PBEsol+SOC run on Pu3Ge in P4mm, tetragonal finished: density of states within about 0.4 eV of the Fermi level = 2.782 states/eV per atom, largest spin moment on one atom = 4.247 μB, largest orbital moment on one atom, in size = 1.768 μB
r2SCAN+D3(BJ) run on TaW3S5Te3 in Pm finished: density of states within about 0.4 eV of the Fermi level = 0.360 states/eV per atom
r2SCAN run on Ta2TiWCo8 in P-4m2, tetragonal finished: density of states within about 0.4 eV of the Fermi level = 1.062 states/eV per atom, spin polarisation near the Fermi level = -12.57 %, largest spin moment on one atom = 1.543 μB
r2SCAN run on IrAlO4 in I4_1md, tetragonal, -1% [110] uniaxial strain finished: density of states within about 0.4 eV of the Fermi level = 0.302 states/eV per atom, energy relative to the unstrained cell = 0.554 meV/atom, uniaxial stress, positive in tension = -1.678 GPa
LDA run on D019 Fe3Ge, spiral magnetic structure, 90° turn angle finished: density of states within about 0.4 eV of the Fermi level = 1.202 states/eV per atom, largest spin moment on one atom = 1.758 μB, energy relative to the parallel start = 46.69 meV per Fe atom [expt.: Fe3Ge (hexagonal kagome, Mn3Sn type, P63/mmc): ordered moment 2 μB (for Fe)]
PBEsol run on Zr6FeCd5 in Immm finished: density of states within about 0.4 eV of the Fermi level = 0.795 states/eV per atom
r2SCAN run on Ti3TaAl2N2 in P-3m1, trigonal, P-3m1 site ordering, fraction of unlike pairs = 17% finished: density of states within about 0.4 eV of the Fermi level = 0.400 states/eV per atom, energy relative to the P3m1 order = -0.271 meV/atom
r2SCAN+D3(BJ) run on Y5ZrZn6 in Immm finished: density of states within about 0.4 eV of the Fermi level = 0.773 states/eV per atom
PBEsol run on MoWTl2O8 in Cmmm, orthorhombic finished: density of states within about 0.4 eV of the Fermi level = 0.298 states/eV per atom, energy relative to the Immm order = 1.707 meV/atom
r2SCAN run on MnRh2Al4 in P4/mmm, on the lattice of MnRh2Cd4 finished: density of states within about 0.4 eV of the Fermi level = 0.478 states/eV per atom, shear modulus (Hill average) = 36.00 GPa, Young's modulus (Hill average) = 84.52 GPa, elastic constant C11 = 109.5 GPa, elastic constant C12 = -5.26 GPa, elastic constant C13 = 30.11 GPa
HSE06 run on ZrTi2PdNi3P4 in Pm, monoclinic, (001) in-plane biaxial strain of +3% finished: density of states within about 0.4 eV of the Fermi level = 0.224 states/eV per atom
HSE06 run on Zr2TiCo3Cu6 in Fmmm, -0.8% biaxial strain in the (001) plane finished: density of states within about 0.4 eV of the Fermi level = 0.259 states/eV per atom, energy relative to the unstrained cell = 1.169 meV/atom, mean in-plane stress, positive in tension = -1.564 GPa
PBEsol run on Ba3Bi2O7 in I4/mmm, tetragonal, (001) in-plane biaxial strain of +1% finished: density of states within about 0.4 eV of the Fermi level = 0.144 states/eV per atom, energy relative to the unstrained cell = 1.935 meV/atom, mean in-plane stress, positive in tension = 1.896 GPa
r2SCAN+SOC run on W2Mo4AlGa in P-1, triclinic, Pmmm configuration finished: density of states within about 0.4 eV of the Fermi level = 0.421 states/eV per atom
BEEF-vdW run on Ti4FeCo3 in P4/mmm, tetragonal finished: density of states within about 0.4 eV of the Fermi level = 0.943 states/eV per atom, spin polarisation near the Fermi level = 23.68 %, largest spin moment on one atom = 0.934 μB
PBEsol+D3(BJ) run on Sn4S5Te3 in P3m1, trigonal finished: density of states within about 0.4 eV of the Fermi level = 0.283 states/eV per atom
HSE06 run on UPdSb2 in P4/nmm, tetragonal finished: density of states within about 0.4 eV of the Fermi level = 0.440 states/eV per atom, largest spin moment on one atom = 2.019 μB
r2SCAN run on Y3Cu4As4 in Immm, orthorhombic finished: density of states within about 0.4 eV of the Fermi level = 0.379 states/eV per atom
PBEsol run on Zr8Co3Cu in C222, orthorhombic, (010) in-plane biaxial strain of -1% finished: density of states within about 0.4 eV of the Fermi level = 1.202 states/eV per atom, energy relative to the unstrained cell = 1.176 meV/atom, mean in-plane stress, positive in tension = -1.070 GPa
LDA run on PtNi in R-3m, no spin finished: density of states within about 0.4 eV of the Fermi level = 1.914 states/eV per atom, energy relative to the ferromagnetic start = 33.70 meV per Ni atom
LDA run on AuSnSb in P4/nmm, tetragonal (remark: doubtful) finished: density of states within about 0.4 eV of the Fermi level = 0.323 states/eV per atom
HSE06 run on Si5S6 in C2/m finished: density of states within about 0.4 eV of the Fermi level = 0.238 states/eV per atom
PBEsol+SOC run on UNi2B2C in I4/mmm, tetragonal finished: density of states within about 0.4 eV of the Fermi level = 1.042 states/eV per atom, largest spin moment on one atom = 0.612 μB, largest orbital moment on one atom, in size = 0.543 μB
HSE06+D3(BJ) run on C26H12Br4GaS14 in P21/m, +1.6% biaxial strain in the (001) plane, other dimensions held finished: density of states within about 0.4 eV of the Fermi level = 0.046 states/eV per atom
r2SCAN+D3(BJ) run on KHf3O2 in Immm, orthorhombic finished: density of states within about 0.4 eV of the Fermi level = 0.488 states/eV per atom
r2SCAN run on Hf2Zr2Pt3Au in P1, triclinic finished: density of states within about 0.4 eV of the Fermi level = 0.763 states/eV per atom, energy relative to the I4mm order = -12.44 meV/atom
LDA run on Ir6LiAl5 in Cmmm, orthorhombic, +1.5% [001] uniaxial strain finished: density of states within about 0.4 eV of the Fermi level = 0.208 states/eV per atom
PBEsol run on La12Pb3Al in P4/mmm finished: density of states within about 0.4 eV of the Fermi level = 1.202 states/eV per atom, shear modulus (Hill average) = 24.50 GPa, Young's modulus (Hill average) = 62.30 GPa, elastic constant C11 = 67.40 GPa, elastic constant C12 = 34.46 GPa, elastic constant C13 = 34.32 GPa
r2SCAN run on Hf2Ta3Al6 in Cmmm, orthorhombic finished: density of states within about 0.4 eV of the Fermi level = 0.476 states/eV per atom
PBEsol run on Ta4CdC3 in P63/mmc finished: density of states within about 0.4 eV of the Fermi level = 0.291 states/eV per atom
PBEsol run on Cr3PtAu4 in P2/m finished: density of states within about 0.4 eV of the Fermi level = 0.681 states/eV per atom, shear modulus (Hill average) = 48.85 GPa, Young's modulus (Hill average) = 133.1 GPa, largest spin moment on one atom = 3.373 μB, Poisson's ratio (Hill average) = 0.362, longitudinal speed of sound in a polycrystal = 3.847 km/s
TM run on BaLa5S8 in I-4 finished: density of states within about 0.4 eV of the Fermi level = 0.572 states/eV per atom